First-principles data

tetragonal KBiTi2O6 [#123]; GW (G0W0 from PBE); theoretical smallest direct gap: 3.288 eV; vs experiment: K0.5Bi0.5TiO3 (alloy, P4mm): optical gap = 3.01 eV (ceramic, direct, UV-visible)
InGaAl4P6 [C222], -0.75% uniaxial strain along [010]; WC; hole mass (harmonic mean over directions): 0.302 m_e
tetragonal CoO [#119], +1.2% [110]/[001] shear strain; SevenNet-0 (machine-learned potential) (remark: doubtful); energy relative to the unstrained cell: 0.216 meV/atom; shear stress: 0.504 GPa
tetragonal Be12Co [#139]; PBE; density of states within about 0.4 eV of the Fermi level: 0.167 states/eV per atom; shear modulus (Hill average): 102.6 GPa; Young's modulus (Hill average): 243.3 GPa; elastic constant C11: 332.7 GPa; elastic constant C12: 28.71 GPa; elastic constant C13: 31.79 GPa
orthorhombic GaAl2PAs2 [#44]; PBEsol+D3(BJ); theoretical band gap: 1.39 eV
Ta2NbWO8 [Imm2], -1.6% biaxial strain in the (001) plane; PBEsol; theoretical band gap: 0.00 eV
Li2MgPb [P63/mmc]; PET-MAD-S 1.6 (machine-learned potential); elastic constant C44: 13.34 GPa; Poisson's ratio (Hill average): 0.208; longitudinal speed of sound in a polycrystal: 3.549 km/s; transverse speed of sound in a polycrystal: 2.154 km/s; elastic Debye temperature: 250.6 K
monoclinic Nb4SeTe7 [#6]; r²SCAN+rVV10; density of states within about 0.4 eV of the Fermi level: 0.497 states/eV per atom
Ba2ZrSnO6 [P4/mmm], -3% uniaxial strain along [001], other dimensions held; PBE; theoretical band gap: 2.86 eV; vs experiment: unstrained BaZr0.5Sn0.5O3 (alloy, Pm-3m): band gap = 4.2 eV (UV-vis diffuse reflectance at room temperature)
orthorhombic AlB3N3P [#25], at a pressure of 4.5 GPa; GFN1-xTB (tight binding); mean electron effective mass: 0.52 m_e
rhombohedral HfTi2V2N5 [#166], uniaxially strained by -1.6% along [0001]; GFN1-xTB (tight binding) (remark: doubtful: it relaxed to a cell whose proportions differ from the given one's by over 8%); volume: 8.5 Å³/atom
cubic CsTlI3 [#221]; SevenNet-l3i5 (machine-learned potential); elastic Debye temperature: 95.54 K
TeBr2 [P42/mnm], at 2 GPa; LDA; theoretical band gap: 0.41 eV
rhombohedral Hg4ZnS2Te3 [#160]; PET-OMat-S (machine-learned potential); lowest optical phonon at the zone centre (negative if imaginary): 16.31 cm⁻¹
orthorhombic AlB2N3 [#36], +3.6% [010]/[001] shear strain; GW (G0W0 from PBE); theoretical smallest direct gap: 5.961 eV
rhombohedral Ga2PSb [#160], in the Ga2AsSb lattice; PBEsol; density of states within about 0.2 eV of the Fermi level: 0.049 states/eV per atom
monoclinic Hf2TiVO8 [#10], +4.5% [001]/[010] shear strain; PBE; mean distance to the nearest neighbour: 1.976 Å; shortest distance from O to its first shell of neighbours: 1.908 Å; longest distance from O to its first shell of neighbours: 2.118 Å
tetragonal Sr3HfMn2O9 [#99], under biaxial strain of -2.25% in the (001) plane, other dimensions fixed; LDA; density of states within about 0.4 eV of the Fermi level: 0.317 states/eV per atom; largest spin moment on one atom: 2.550 μB
CaZnC2O6 [R-3]; r²SCAN+D3(BJ)-ATM; static dielectric constant: 9.3
orthorhombic CaZn4Cu [#65], +1.5% (001) biaxial strain; WC; density of states within about 0.2 eV of the Fermi level: 0.442 states/eV per atom
W2Mo2SSe7 [Pm], +4.5% biaxial strain in the (001) plane; r²SCAN+D3(BJ); theoretical smallest direct gap: 0.934 eV
tetragonal MnFePtCo [#99], +2.4% (100) biaxial strain; PBEsol (remark: doubtful); lattice constant c: 6.727 Å; density: 11.86 g/cm³; mean distance to the nearest neighbour: 2.506 Å; shortest distance from Co to its first shell of neighbours: 2.421 Å; longest distance from Co to its first shell of neighbours: 2.815 Å; strain normal to the (100) plane: -1.928 %
trigonal Ti2Sn2S7Se [#156], +2.4% strain along the [1-100] axis, no transverse cell relaxation; PBE+D3(BJ); energy relative to the unstrained cell: 4.058 meV/atom; uniaxial stress, positive in tension: 2.759 GPa
orthorhombic ZnFeNiO4 [#74]; CHGNet 0.3.0 (machine-learned potential); shear modulus (Hill average): 35.23 GPa; Young's modulus (Hill average): 94.29 GPa; Poisson's ratio (Hill average): 0.338; longitudinal speed of sound in a polycrystal: 5.161 km/s; transverse speed of sound in a polycrystal: 2.551 km/s; elastic Debye temperature: 387.1 K
InScO3 [R3m]; PBEsol; lattice constant a: 3.424 Å; lattice constant c: 18.90 Å; density: 5.393 g/cm³; mean distance to the nearest neighbour: 2.081 Å
HfTa3C4 [Pm-3m], +1% biaxial strain in the (111) plane; RPBE; volume: 11.8 Å³/atom
HfZrTi2O8 [Cm]; r2SCAN; lowest optical phonon at the zone centre (negative if imaginary): 98.28 cm⁻¹; mean electronic relative permittivity: 4.499; long-wavelength refractive index (mean over directions): 2.121
trigonal ZrWMo4N6 [#156]; PET-MAD-S 1.6 (machine-learned potential); shear modulus (Hill average): 171.5 GPa; Young's modulus (Hill average): 430.9 GPa; elastic constant C11: 445.8 GPa; elastic constant C12: 189.1 GPa; elastic constant C13: 206.5 GPa; elastic constant C33: 584.5 GPa
rhombohedral InGaCuO4 [#160]; r2SCAN; net magnetic moment: 0.14 μB/atom
Sr2ZrTiO6 [Fm-3m]; WC; formation energy: -3.45 eV/atom
L10 PtNi [#123], at a pressure of 16 GPa; SevenNet-0 (machine-learned potential); volume: 12.6 Å³/atom
rhombohedral TiCr3Se6 [#146]; PBEsol (remark: doubtful: the average over energy may be far from the value at the Fermi level itself, and can even change the other way); density of states within about 0.2 eV of the Fermi level: 0.438 states/eV per atom; spin polarisation near the Fermi level: -70.26 %